evGW0@PBEsol predicts that InGaZnO₄ (indium gallium zinc oxide) (R3m, no. 160) (+1.5% shear strain between [0001] and [11-20]) has a calculated band gap of 3.18 eV. In experiments on unstrained InGaZnO4 (R-3m), the band gap is 3.5 eV (single crystal).
MS2 predicts that δ′-dititanium nitride (I4₁/amd, no. 141) has a calculated band gap of 0.00 eV.
HISS gives Mg₂Cd₄S₃Se₃ (Cm, no. 8) a calculated band gap of 1.76 eV.
HSE06 hybrid DFT gives iron aluminum gallium germanide (Fe₆AlGaGe₄) (Immm, no. 71) a calculated band gap of 0.00 eV.
HSE03 predicts that AgGaTe₂ (silver gallium ditelluride) (R3m, no. 160) (on the lattice of AgInTe2) has a calculated band gap of 0.00 eV. When unstrained AgGaTe2 (chalcopyrite, I-42d) is measured, the band gap is 1.32 eV (direct).
HISS+SOC gives intermetallic BaCa₂Ag (P4/mmm, no. 123) a calculated band gap of 0.00 eV.
DD-RSH-CAM gives Y₂TeSeF₂ (C2/m, no. 12) a calculated band gap of 1.94 eV.
HISS gives C15 ZrCo₂ (+1.6% uniaxial strain along [001], other dimensions held) a calculated band gap of 0.00 eV.
HSE06 hybrid DFT predicts that yttrium copper nickel phosphide (YCuNiP₂) (I4̄m2, no. 119) (on the lattice of CaCuNiP2) has a calculated band gap of 0.00 eV.
evGW0@r²SCAN predicts that 2H-zinc monoselenide (-1% biaxial strain in the (11-20) plane) has a calculated band gap of 2.87 eV. Experiment gives unstrained ZnSe (wurtzite, P63mc) a band gap of 2.8 eV (300 K, direct).
TM predicts that yttrium scandium indium nitride (YScIn₂N₄) (P4̄2m, no. 111) has a calculated band gap of 0.77 eV.
HISS+SOC gives magnesium cadmium mercury sulfide (MgCd₂HgS₄) (P3m1, no. 156) a calculated band gap of 2.19 eV.
HSE06 hybrid DFT predicts that K₆S₂Se (I4/mmm, no. 139) has a calculated band gap of 3.23 eV.
HSE06+D3(BJ) gives ZrS₃ (zirconium trisulphide) (P2₁/m, no. 11) (+3% uniaxial strain along [010], other dimensions held) a calculated band gap of 2.10 eV. Experimentally, unstrained ZrS3 (P21/m) has an optical gap of 2.0 eV (rounded literature value).
HSE06 hybrid DFT predicts that Mg2BN2Cl (C2/c) (on the lattice of Mg2BN2Br) has a calculated band gap of 4.57 eV.
BEEF-vdW gives BaAg₂HfSe₃S (P1, no. 1) a calculated band gap of 1.02 eV.
PBEsol+SOC predicts that bismuth titanium oxide (BiTiO₃) (R3̄c, no. 167) has a calculated band gap of 0.00 eV.
RS-DDH gives sodium silver gallium chloride (NaAg₂GaCl₆) (R3, no. 146) a calculated band gap of 4.64 eV.
HSE06 hybrid DFT predicts that praseodymium rhodium silicide (PrRhSi) (P4/nmm, no. 129) has a calculated band gap of 0.00 eV.
SCAN predicts that intermetallic CoCuAl (P4/nmm, no. 129) has a calculated band gap of 0.00 eV.
GLLB-SC gives cesium potassium lead fluoride (CsKPbF₆) (P3m1, no. 156) (-3% biaxial strain in the (0001) plane, other dimensions held) a calculated band gap of 6.32 eV.
r²SCAN+rVV10 predicts that CuInNO (Pmc2₁, no. 26) has a calculated band gap of 0.00 eV.
HSE06 hybrid DFT predicts that GaAl₃Sb₂As₂ (Pmm2, no. 25) has a calculated band gap of 1.22 eV.
DD-r²SCANH predicts that MgSiPAs (Cc) has a calculated band gap of 2.09 eV.
HSE06 hybrid DFT gives SrWO₄ (strontium tungsten oxide) (Cmc2₁, no. 36) a calculated band gap of 3.61 eV.
r2SCAN meta-GGA gives zirconium aluminum oxide (Zr₆AlO) (R3̄, no. 148) a calculated band gap of 0.00 eV.
HSE06 hybrid DFT gives intermetallic LiZn₂GaCd (I4̄m2, no. 119) (remark: doubtful: it relaxed to a cell whose proportions differ from the given one's by over 8%) a calculated band gap of 0.00 eV.
r2SCAN meta-GGA gives indium gallium aluminum phosphide (In₂Ga₄AlP₇) (Imm2, no. 44) a calculated band gap of 1.65 eV.
HSE06 hybrid DFT gives cesium cadmium antimonide (CsCdSb) (P4/nmm, no. 129) (on the lattice of CsCdAs) (remark: doubtful) a calculated band gap of 0.23 eV.
BEEF-vdW predicts that NbW2S4Te2 (Cm) (at 4.5 GPa) has a calculated band gap of 0.00 eV.
DFT-LDA gives HfSnSSe₃ (P3m1, no. 156) (at 1.5 GPa) a calculated band gap of 0.35 eV.
HSE06 hybrid DFT gives In₂Al₂SbAs₃ (Cm, no. 8) a calculated band gap of 1.05 eV.